Computed values

1. PbGe3Te4 (R3m), at 2 gigapascals: HSE06 volume per atom 29 Å³ per atom
2. Mn3Al2Si (Cmmm): PBEsol volume per atom 12 Å³ per atom
3. MoP2 (Cmc2_1), at 9 gigapascals: LDA volume per atom 14 Å³ per atom
4. RbCrSe2 (C2/c): PET-OMat-S (machine-learned potential) (remark: doubtful: it relaxed to a cell whose proportions differ from the given one's by over 8%) volume per atom 31 Å³ per atom
5. NaVCoP2 (I-4m2): r²SCAN (remark: doubtful) volume per atom 15 Å³ per atom
6. PbSiC2 (Pmm2): rev-vdW-DF2 volume per atom 16 Å³ per atom
7. Pt2PdTeSe5 (Cm): WC volume per atom 20 Å³ per atom
8. Ru2CoPt4Al (P4/mmm): PBEsol (remark: not the ground state) volume per atom 14 Å³ per atom
9. Ba3SiAlSn2 (Imm2): r²SCAN volume per atom 35 Å³ per atom
10. ScTa5 (P-62m), at 1 gigapascals: PET-OMAD-S (machine-learned potential) volume per atom 18 Å³ per atom
11. Cu2O (Imma), (010) in-plane biaxial strain of +0.5%: PET-MAD-S 1.6 (machine-learned potential) (remark: doubtful: it relaxed to a cell whose proportions differ from the given one's by over 8%) volume per atom 13 Å³ per atom [expt.: unstrained Cu2O (Pn-3m): volume 12.96 Å³/atom (diffraction)]
12. PbBi2O6 (P-31m): LAK volume per atom 16 Å³ per atom
13. LuLi4 (I4/m): HSE03 volume per atom 22 Å³ per atom
14. BaMn2PSb (I4mm), alternating spin-up and spin-down (001) planes: PBEsol volume per atom 20 Å³ per atom
15. SnAsSe (Pnna): r²SCAN+rVV10 volume per atom 29 Å³ per atom
16. Rb2Al2Se3S (P1), at 3 gigapascals: PBEsol volume per atom 26 Å³ per atom